Simulation summary

Formula & Symmetry & Case & Method & Remark & Result & measured \\
\hline
zinc monoxide & F-43m, No. 216 & - & PBEsol & - & shear modulus (Hill average) 38.85 GPa; Young's modulus (Hill average) 107.0 GPa; elastic constant C11 169.8 GPa; elastic constant C12 132.9 GPa; elastic constant C44 63.65 GPa; Poisson's ratio (Hill average) 0.377 & ZnO (hexagonal, P63mc): shear modulus 45 GPa (293 K, polycrystal average from single-crystal data), Young's modulus 122 GPa (polycrystal, 293 K); ZnO (wurtzite, P63mc): Poisson's ratio 0.35 (single crystal, average computed from measured stiffnesses) \\
Au & - & (110) film, about 13 Å thick, with Pt for the outermost Au & PBE & - & density of states within about 0.2 eV of the Fermi level 0.593 states/eV per atom & - \\
AsP$_3$Nb$_4$O$_{16}$ & P1, No. 1 & - & PBEsol & - & density 4.236 g/cm³; mean distance to the nearest neighbour 1.762 Å; lattice constant a 4.917 Å; lattice constant b 5.397 Å; lattice constant c 11.75 Å; mean distance from As to its 3 nearest neighbours 1.889 Å & - \\
SnC$_3$Si$_{12}$ & P3m1, No. 156 & - & PBE & - & density 2.972 g/cm³; mean distance to the nearest neighbour 2.114 Å; lattice constant a 7.266 Å; lattice constant c 6.010 Å; mean distance from Sn to its 4 nearest neighbours 2.535 Å; mean distance from C to its 4 nearest neighbours 2.046 Å & - \\
ordered ZnS$_{0.5}$Se$_{0.5}$ & P-4m2, No. 115 & neutral vacant zinc site, pure-element reservoirs, 32-atom supercell & PBE+D3(BJ) & doubtful: it includes the strain energy of another functional's geometry & formation energy 3.42 eV & - \\
ordered Cd$_{0.2}$Zn$_{0.8}$Se & I-4m2, No. 119 & (100) surface, thickness t = 6.1 Å & PBEsol & - & theoretical band gap 1.66 eV & Cd0.2Zn0.8Se (alloy, zincblende, F-43m): band gap 2.37 eV (film, 300 K, spectroscopic ellipsometry) \\
TiNiGeSi & Pmn2$_1$, No. 31 & (100) surface, thickness t = 5.8 Å & BLYP & - & theoretical band gap 0.00 eV & - \\
rock-salt lithium iodide & - & (110) surface, thickness t = 8.5 Å & HSE06@PBE & - & electron affinity 1.97 eV & LiI (Fm-3m): electron affinity 1.4 eV \\
ordered ZrGe$_{0.5}$Si$_{0.5}$S & P-4m2, No. 115 & neutral vacant zirconium site, pure-element reservoirs, 24-atom supercell & PET-OMat-S (machine-learned potential) & - & formation energy 4.08 eV & - \\
wurtzite cadmium(II) selenide & - & (10-10) surface, thickness t = 3.8 Å & WC & - & theoretical band gap 1.71 eV & bulk CdSe (hexagonal, P63mc): band gap 1.74 eV \\
ordered Hf$_{0.25}$Zr$_{0.25}$Ti$_{0.5}$S$_2$ & P1, No. 1 & - & PBE & - & formation energy -1.25 eV/atom & - \\
CsTeSeO$_6$ & Imma, No. 74 & neutral vacant tellurium site, pure-element reservoirs, 36-atom supercell & PBE & doubtful & formation energy 8.18 eV & - \\
molybdenum sulfoselenide & Pm, No. 6 & free-standing 2D crystal, 2-layer slab & PBE+D3(BJ) & doubtful & electron affinity 4.04 eV & - \\
ordered Mg$_{0.6}$Zn$_{0.4}$O & C2/m, No. 12 & (100) surface, thickness t = 8.7 Å & PBE+D3(BJ) & - & theoretical band gap 0.00 eV & - \\
MnAl$_{12}$ & Im-3, No. 204 & nickel substituting for aluminum, 1 out of 24 & PBEsol & - & density of states within about 0.4 eV of the Fermi level 0.405 states/eV per atom & - \\
ordered Zn$_{0.5}$Hg$_{0.5}$Se$_{0.5}$Te$_{0.5}$ & R3m, No. 160 & (11-20) surface, thickness t = 8.6 Å & optB86b-vdW & - & ionization energy 5.40 eV & - \\